MS-PBEl gives In2BiS4 (Imma) a computed band gap of 0.00 eV.
vdW-DF-cx gives CaSn₂O₅ (C2/c, no. 15) a computed band gap of 1.67 eV.
HSE06 predicts that Ta₅Cr₄Mo (P4/mmm, no. 123) (lattice parameters set to Ta₅W₄Mo values) has a computed band gap of 0.00 eV.
r2SCAN+D3(BJ) predicts that C₈H₁₀ (Pbca, no. 61) ((100) plane strained biaxially by -4.5%, remaining dimensions unchanged) has a computed band gap of 5.78 eV.
LDA predicts that HgCr2O4 (I41/amd) (-1% biaxial strain in the (100) plane) has a computed band gap of 0.25 eV.
PBEsol gives La4Pt2Pd2As3P (C2) (+2% biaxial strain in the (001) plane) a computed band gap of 0.00 eV.
PBEsol+DMFT predicts that Ni₂MnTaO₆ (R3, no. 146) has a computed band gap of 1.19 eV.
HSE06 gives Be₅Fe (F4̄3m, no. 216) (under uniaxial strain of +3% in the [001] direction) a computed band gap of 0.00 eV.
r2SCAN+D3(BJ) gives ordered In₀.₁₂₅Ga₀.₈₇₅Te₀.₂₅Se₀.₇₅ (P3m1, no. 156) ((0001) in-plane biaxial strain of +1.6%) a computed band gap of 0.37 eV.
DD-r2SCANH predicts that BaFe2P4O14 (C2/c) (remark: not the ground state) has a computed band gap of 5.20 eV.
HSE06 predicts that BaZn₂As₂ (P3̄m1, no. 164) ((0001) plane strained biaxially by +2%, remaining dimensions unchanged) has a computed band gap of 0.44 eV. When unstrained BaZn2As2 (tetragonal ThCr2Si2-type (beta), I4/mmm) is measured, the band gap is 0.23 eV (ceramic, four-probe dc conductivity).
r2SCAN+SOC predicts that Sc5Ge3 (P63/mcm) has a computed band gap of 0.00 eV.
BLYP gives MnAg2 (C2/m) a computed band gap of 0.00 eV.
WC predicts that Pd6Si (P4/mmm) (at 2 GPa) has a computed band gap of 0.00 eV.
HSE06 gives CaSiBr6 (R-3) a computed band gap of 3.29 eV.
PBEsol gives ordered HfZr₀.₂₅Ti₀.₇₅O (Cm, no. 8) ((010) in-plane biaxial strain of +0.8%) a computed band gap of 0.00 eV.
HLE17 predicts that CrAsSe (Pca2₁, no. 29) (udud magnetic order) has a computed band gap of 0.74 eV.
BLYP predicts that In₃AsSb₂ (P3̄m1, no. 164) (under uniaxial strain of +1.6% in the [0001] direction, other dimensions fixed) has a computed band gap of 0.00 eV.
LAK gives CdHfRh4Zn2 (P4/mmm) a computed band gap of 0.00 eV.
LDA predicts that CH₅NO₂ (Pc, no. 7) (under 1 GPa) has a computed band gap of 4.45 eV.
rSCAN predicts that tetragonal strontium hafnate has a computed band gap of 4.71 eV. Measurements on SrHfO3 (cubic perovskite, Pm-3m) find a band gap of 6.1 eV.
HSE06 predicts that RuRhCo2Al4 (I4/mmm) (+1.5% biaxial strain in the (001) plane) has a computed band gap of 0.00 eV.
HSE06 gives LiYbAg₂Sb₂ (P3̄m1, no. 164) ((0001) in-plane biaxial strain of +3%) a computed band gap of 0.00 eV.
r2SCAN gives MgAlBr₆ (Fm3̄m, no. 225) a computed band gap of 0.00 eV.
rev-vdW-DF2 gives In₂SSeTe (Pm, no. 6) a computed band gap of 0.16 eV.
AM05 predicts that Cu2GeSSe2 (Cmc21) (+3.38% shear strain between [100] and [010]) (remark: doubtful: the gap is so narrow that the bands may be crossed or inverted) has a computed band gap of 0.13 eV.
HSE12 gives Rb₂LiScH₆ (Fm3̄m, no. 225) a computed band gap of 4.55 eV.
HSE06 gives AuAg2Te2 (C2/m) a computed band gap of 0.00 eV.
r2SCAN predicts that SrAu₂GeTe₄ (I222, no. 23) (remark: doubtful: it relaxed to a cell whose proportions differ from the given one's by over 8%) has a computed band gap of 0.11 eV.
PBEsol predicts that TaMnNi5Rh (Pmmm) has a computed band gap of 0.00 eV.
PBEsol predicts that Cs₂PdF₃Br (Amm2, no. 38) has a computed band gap of 1.57 eV.
HSE06 predicts that Hg₃Be₅S₇Se (P3m1, no. 156) ((101̄0) plane strained biaxially by +2.4%, remaining dimensions unchanged) has a computed band gap of 1.15 eV.